When orthorhombic NaBaH₂F [#62] is calculated with DFT-r2SCAN, the shear modulus is 17 GPa and the Young's modulus is 42 GPa.
We ran DFT-HSE06 on rhombohedral arsenic telluride and found that its theoretical band gap is 0.55 eV. Measurements on As2Te3 (monoclinic, C2/m) find a band gap of 1.0 eV (0 K).
We ran r²SCAN+U on monoclinic CdZn₃Ni₄Pd₂Pt₂O₁₆ [#5] and found that its largest atomic moment is 1.68 μB, its magnetisation is 0.00 T and its lead of parallel spins over the best other order is -3 meV per magnetic atom.
When hexagonal molybdenum diselenide [#187] is calculated with DFT-HSE06, the theoretical band gap is 1.80 eV. Measurements on MoSe2 (P-6m2) find an optical gap of 1.63 eV (film, 1 layer, 8 K, photoluminescence).
We ran HSE06 with spin-orbit coupling on rhombohedral AgBiTi₂O₆ [#146] and found that its share of the conduction edge's spins on one axis in HSE06 is 50 %, its spin splitting at the conduction edge in HSE06 is 60 meV, its band gap with spin-orbit coupling in HSE06 is 3.17 eV, its share of the valence edge's spins on one axis in HSE06 is 83 %, its spin splitting at the valence edge in HSE06 is 43 meV and its linear coefficient of the valence edge's spin splitting in HSE06 is 0.17 eV Å.
When Cu3Au3Ta2Te8 [R3m] is calculated with r²SCAN+rVV10, the volume is 27.8 Å³ per atom.
When orthorhombic KNa₅V₂O₂S₆ [#33] is calculated with DFT-PBEsol, the magnetic moment is 0.00 μB per atom.
We ran derived from AMSET without the carriers' screening of phonons (r²SCAN's bands fitted to HSE06's, with spin-orbit coupling), and from the phonons' Boltzmann equation (r²SCAN+rVV10) on orthorhombic CuSbTeSe [#62] (temperature: 300) and found that its peak figure of merit with electrons at 600 K for the lattice scaled from 300 K is 1.13.
We ran DFT-HSE06 on rhombohedral ordered Sn₀.₁₂₅Ge₀.₈₇₅Te [#160] and found that its theoretical band gap with spin-orbit coupling is 0.51 eV.
When tetragonal Y₅GeTe₄ [#87] is calculated with r²SCAN+rVV10, the least plasma energy over polarisations is 3.93 eV, the ratio of the second-greatest to the greatest of the three principal plasma energies is 0.87, the share of sunlight that a flat surface absorbs is 58 %, the transmittance of daylight through a film 10 nm thick is 51 %, the plasmonic quality −ε1/ε2 at 633 nm is 0.00 and the reflectance at 633 nm is 26 %.
We ran DFT-r2SCAN on the cubic ordered W₀.₅Mo₀.₅Tc(211) surface [#225] and found that its surface energy is 2.96 J/m².
We ran DFT-r2SCAN on orthorhombic HoPdGa [#62] and found that its volume is 19.2 Å³ per atom.
We ran r²SCAN with the coupling to phonons on orthorhombic SrTc₂Ge₂ [#74] and found that its Sommerfeld coefficient γ in r2SCAN is 7.76 mJ/(mol K²).
When Fe3Te [Pmmn] is calculated with DFT-r2SCAN, the density is 6.96 g/cm³, the energy above competing phases is 69 meV/atom, the cohesive energy is 4.06 eV/atom and the states at Fermi level is 0.49 per eV per atom.
We ran r²SCAN+rVV10 on tetragonal indium bismuthide [#129] and found that its shear modulus is 17 GPa and its Young's modulus is 44 GPa.
When monoclinic Mg₂CdV₂O₈ [#14] (temperature: 300) is calculated with DFT-r2SCAN, the lattice thermal conductivity in its best direction at 300 K by the Boltzmann equation in r2SCAN is 1.52 W/(m K), the mean lattice thermal conductivity with one isotope of each element at 300 K by the Boltzmann equation in r2SCAN is 1.31 W/(m K), the share of the heat-carrying phonons' scattering that is by four-phonon collisions at 300 K by the Boltzmann equation in r2SCAN is 23.6 %, the free path beyond which half of the heat is carried at 300 K by the Boltzmann equation in r2SCAN is 1.1 nm, the lattice thermal conductivity along a at 300 K by the Boltzmann equation in r2SCAN is 1.20 W/(m K) and the lattice thermal conductivity along b at 300 K by the Boltzmann equation in r2SCAN is 1.21 W/(m K).
When Sr2CaGe2N2 [P21/m] is calculated with DFT-r2SCAN, the density is 4.32 g/cm³, the energy above competing phases is 22 meV/atom, the cohesive energy is 4.12 eV/atom and the states at Fermi level is 0.14 per eV per atom.
When orthorhombic BaInP [#62] is calculated with DFT-HSE06, the theoretical band gap is 0.40 eV.
When orthorhombic Ba₃Cu₂Sn₂Se₈ [#43] is calculated with DFT-HSE06, the magnetic moment is 0.00 μB per atom.
We ran r²SCAN+rVV10, for the best-conducting or the mean polarisation on monoclinic Cs₆InO₃ [#12] (wavelength: 555, thickness: 200) and found that its energy of the lowest plasmon for the best-conducting or the mean polarisation is 1.74 eV.
When the (110) surface of HfGe2N4 [P4122] is calculated with DFT-r2SCAN, the ionization energy is 4.85 eV.
When the monoclinic MnFeSi₂(210) surface [#4] is calculated with DFT-r2SCAN, the surface energy is 1.89 J/m².
We ran DFT-r2SCAN on the orthorhombic Ta₅W₂Mo₂B₂(131) surface [#65] and found that its work function is 4.43 eV.
When AuInSiTe4 [I-4] (temperature: 900, bands: hse06, carriers: electrons, doping: 19) is calculated with AMSET without the carriers' screening of phonons (r²SCAN's bands fitted to HSE06's, with spin-orbit coupling), the rate at which polar phonons scatter electrons in the pure crystal at 900 K is 87.1 per ps and the Seebeck coefficient with 10¹⁹ electrons per cm³ at 900 K by AMSET is -398 μV/K.
We ran DFT-r2SCAN on cubic VCrAl₂ [#225] and found that its largest atomic moment is 3.15 μB, its magnetisation is 0.10 T, its size of the spin polarisation at Fermi level is 50 % and its lead of parallel spins over the best other order is -248 meV per magnetic atom.
We ran DFT-HSE06 on hexagonal Sc₅Pt₂Au₃PbSn₂Bi₂ [#186] and found that its magnetic moment is 0.00 μB per atom.
We ran r²SCAN+rVV10 on monoclinic InSbS [#12] and found that its bulk modulus is 20 GPa.
When Tl2PbVO4 [P21/m] is calculated with r²SCAN+U, the density is 6.90 g/cm³ and the energy above competing phases is 95 meV/atom.
We ran DFT-r2SCAN on Cs2HgCd3Te5 [P-1] and found that its magnetic moment is 0.00 μB per atom.
When the C49 zirconium disilicide(151) surface is calculated with DFT-r2SCAN, the work function is 4.17 eV. In experiments on ZrSi2 (Cmcm), the work function is 3.8 eV (298 K).
When tetragonal Sc₂ON [#129] (spin-orbit: if heavy) is calculated with DFT-r2SCAN, the phonon-limited resistivity at 300 K along the best direction is 13.32 μΩ cm, the ratio of the highest to the lowest resistivity by direction is 2.46, the phonon-limited resistivity at 77 K by Ziman's formula in r2SCAN, with any correction for spin-orbit coupling is 0.65 μΩ cm, the rise of the phonon-limited resistivity with temperature at 300 K in r2SCAN, with any correction for spin-orbit coupling is 0.475 % per K, the Drude lifetime of the electrons at 300 K in r2SCAN, with any correction for spin-orbit coupling is 11.3 fs and the plasma energy in r2SCAN, with any correction for spin-orbit coupling is 5.10 eV.
We ran rev-vdW-DF2 on rhombohedral BiPo₂Te₂ [#166] and found that its density is 8.36 g/cm³ and its states at Fermi level is 0.64 per eV per atom.